Calculated properties

Formula & Space group & System & Method & Result & experiment \\
\hline
ordered HfS0.75Se1.25 & Pm & Bi_{Se} (site 2 of 5), on 1 of 10 sublattice sites & r2SCAN+D3(BJ) & cell length a 6.425 Å; unit-cell edge length b 3.671 Å; unit-cell parameter c 12.48 Å; average distance from the dopant site to its 3 nearest neighbors 2.997 Å; lattice volume change on a per-atom basis 1.981 % & - \\
chalcopyrite CuGaSe2 & I-42d & Hf_{Ga}, x_Hf = 25% & DFT-r2SCAN & cell length a 5.626 Å; unit-cell parameter c 11.42 Å; average distance from the dopant site to its 4 nearest neighbors 2.543 Å; lattice volume change on a per-atom basis 3.472 % & - \\
Na6S2O9 & I4/mmm & Se substituting for O (6-fold site), 1 in 18 & DFT-r2SCAN & cell length a 6.926 Å; unit-cell parameter c 9.760 Å; average distance from the dopant site to its 6 nearest neighbors 2.629 Å; lattice volume change on a per-atom basis 6.013 % & - \\
Rh2CoSn & I4/mmm & - & DFT-PBEsol & cell length a 3.995 Å; unit-cell parameter c 7.137 Å; ρ 11.18 g/cm3; ⟨d_NN⟩ 2.679 Å; shortest interatomic distance 2.679 Å & a = 4.114, c = 6.906 Å (tetragonal, 293 K) \\
BeCd3Te4 & P-43m & - & DFT-HSE06 & cell length a 6.324 Å & - \\
Co5NiAl6 & P2/m & - & DFT-r2SCAN & cell length a 6.349 Å; unit-cell edge length b 2.820 Å; unit-cell parameter c 8.014 Å; ρ 6.297 g/cm3; ⟨d_NN⟩ 2.442 Å; lattice angle β of the conventional cell 108.7 degrees & - \\
Lu2Ti2O7 & C2/m & La_{Lu}, on 1 of 6 sublattice sites & DFT-r2SCAN & cell length a 6.742 Å; unit-cell edge length b 9.232 Å; unit-cell parameter c 5.202 Å; average distance from the dopant site to its 6 nearest neighbors 2.412 Å; lattice volume change on a per-atom basis 1.960 % & - \\
PbSnTe2 & C2/m & - & DFT-PBEsol & cell length a 7.794 Å; unit-cell edge length b 4.507 Å; unit-cell parameter c 22.06 Å; ρ 7.471 g/cm3; ⟨d_NN⟩ 3.174 Å; average distance from Te to its 6 nearest neighbors 3.185 Å & - \\
famatinite-type In0.25Ga0.75N & - & - & DFT-r2SCAN & cell length a 4.629 Å; unit-cell parameter c 9.201 Å & - \\
Mg2Ta2Ir3 & R-3m & - & DFT-r2SCAN & cell length a 4.433 Å; unit-cell parameter c 21.71 Å & - \\
Zr2Ni4GaSb & P-3m1 & - & DFT-r2SCAN & cell length a 4.134 Å; unit-cell parameter c 8.176 Å; ρ 8.355 g/cm3; ⟨d_NN⟩ 2.530 Å; shortest interatomic distance 2.476 Å & - \\
Sn3S2Se4 & P-3m1 & - & r2SCAN+D3(BJ) & cell length a 3.772 Å; unit-cell parameter c 18.46 Å & - \\
TiNb2Ru4Al & R-3m & - & DFT-r2SCAN & cell length a 4.368 Å; unit-cell parameter c 21.52 Å & - \\
palmierite-type Ba3Nb2O8 & - & As_{Nb}, on 1 of 4 sublattice sites & DFT-PBEsol & cell length a 5.944 Å; unit-cell parameter c 21.15 Å; average distance from the dopant site to its 4 nearest neighbors 1.712 Å; lattice volume change on a per-atom basis -2.291 % & - \\
Ta2W2MoN5 & P-6m2 & Hf substituting for Ta, 1 in 8 & DFT-r2SCAN & cell length a 2.902 Å; average distance from the dopant site to its 6 nearest neighbors 2.246 Å & - \\
luzonite Cu3AsS4 & - & Mn_{As}, on 1 of 5 sublattice sites & DFT-r2SCAN & cell length a 5.256 Å; unit-cell parameter c 10.46 Å; average distance from the dopant site to its 4 nearest neighbors 2.269 Å; lattice volume change on a per-atom basis -0.311 % & - \\
Ga3PAsSb & Cmc2_1 & - & DFT-HSE06 & cell length a 4.059 Å; unit-cell edge length b 21.10 Å; unit-cell parameter c 6.689 Å; ρ 5.064 g/cm3; ⟨d_NN⟩ 2.432 Å; shortest interatomic distance 2.373 Å & - \\
ZrSnPt3Se10 & P3m1 & Br substituting for Se (site 7 of 10), 1 in 30 & r2SCAN+D3(BJ) & cell length a 3.760 Å; unit-cell parameter c 28.12 Å; average distance from the dopant site to its 3 nearest neighbors 2.684 Å; lattice volume change on a per-atom basis 0.424 % & - \\
orthorhombic MgGeN2 & Pna21 & Se substituting for Mg, 1 in 8 & DFT-HSE06 & cell length a 5.517 Å; unit-cell edge length b 6.680 Å; unit-cell parameter c 5.196 Å; lattice volume change on a per-atom basis 2.306 % & - \\
beta-FeSi2 & - & Pb_{Si} (site 1 of 2), on 1 of 16 sublattice sites & DFT-r2SCAN & cell length a 10.03 Å; unit-cell edge length b 7.800 Å; unit-cell parameter c 7.881 Å; average distance from the dopant site to its 9 nearest neighbors 2.589 Å; lattice volume change on a per-atom basis 5.092 % & - \\
w-BN & - & As_{N}, on 1 of 36 sublattice sites & DFT-r2SCAN & cell length a 2.571 Å; unit-cell parameter c 4.254 Å; average distance from the dopant site to its 4 nearest neighbors 1.825 Å; lattice volume change on a per-atom basis 3.250 % & - \\
La2Ir2Cu & C2/m & Hf substituting for La, 1 in 12 & DFT-r2SCAN & cell length a 9.477 Å; unit-cell edge length b 5.809 Å; unit-cell parameter c 4.279 Å; average distance from the dopant site to its 15 nearest neighbors 3.235 Å; lattice volume change on a per-atom basis -1.608 % & - \\
Ta2NbMoC3 & R3m & Mn_{Ta} (3-fold site), on 1 of 8 sublattice sites & DFT-r2SCAN & cell length a 3.084 Å; unit-cell parameter c 30.47 Å; average distance from the dopant site to its 3 nearest neighbors 2.147 Å; lattice volume change on a per-atom basis -0.952 % & - \\
SiO2 & P6222 & - & DFT-HSE06 & cell length a 5.064 Å; unit-cell parameter c 5.545 Å; ρ 2.431 g/cm3; ⟨d_NN⟩ 1.608 Å; average distance from Si to its 4 nearest neighbors 1.608 Å & a = 4.999, c = 5.457 Å (β-quartz (high temperature), high-temperature phase), density = 2533 kg/m³ (β-quartz, high-temperature phase) \\
ordered Ta0.375Nb0.625P & Cm & C_{P} (site 4 of 8), on 1 of 16 sublattice sites & DFT-r2SCAN & cell length a 15.12 Å; unit-cell edge length b 3.317 Å; unit-cell parameter c 11.87 Å; average distance from the dopant site to its 6 nearest neighbors 2.395 Å; lattice volume change on a per-atom basis -1.589 % & - \\
UScS3 & Cmcm & - & DFT-PBEsol & cell length a 3.650 Å; unit-cell edge length b 11.99 Å; unit-cell parameter c 8.968 Å & a = 3.75, b = 12.11, c = 9.18 Å (single crystal, 100 K, single-crystal X-ray diffraction, on the paper's own axes) \\
ordered Sc0.75In0.25N & Pmmn & Ti_{Sc} (site 2 of 3), on 1 of 12 sublattice sites & DFT-r2SCAN & cell length a 3.202 Å; unit-cell edge length b 4.515 Å; unit-cell parameter c 12.80 Å; average distance from the dopant site to its 6 nearest neighbors 2.173 Å; lattice volume change on a per-atom basis -1.075 % & - \\
SnPtS2Se2 & C2 & Sb_{Sn}, on 1 of 4 sublattice sites & DFT-r2SCAN & cell length a 8.312 Å; unit-cell edge length b 8.693 Å; unit-cell parameter c 5.058 Å; average distance from the dopant site to its 6 nearest neighbors 2.920 Å; lattice volume change on a per-atom basis 0.216 % & - \\
Y2Pd2In & P4/mbm & - & DFT-r2SCAN & cell length a 7.742 Å; unit-cell parameter c 3.666 Å & - \\
Mg2Pd9Au & P4/mmm & - & DFT-r2SCAN & cell length a 3.938 Å; unit-cell parameter c 11.83 Å & - \\
Pd2Si & P4/nmm & - & DFT-r2SCAN & cell length a 3.759 Å; unit-cell parameter c 6.218 Å & - \\
IrNi6Cu & P4/mmm & Pt_{Ni} (next to 4 Ir and 8 Ni), on 1 of 24 sublattice sites & DFT-PBEsol & cell length a 3.583 Å; unit-cell parameter c 6.957 Å; average distance from the dopant site to its 12 nearest neighbors 2.568 Å; lattice volume change on a per-atom basis 1.785 % & - \\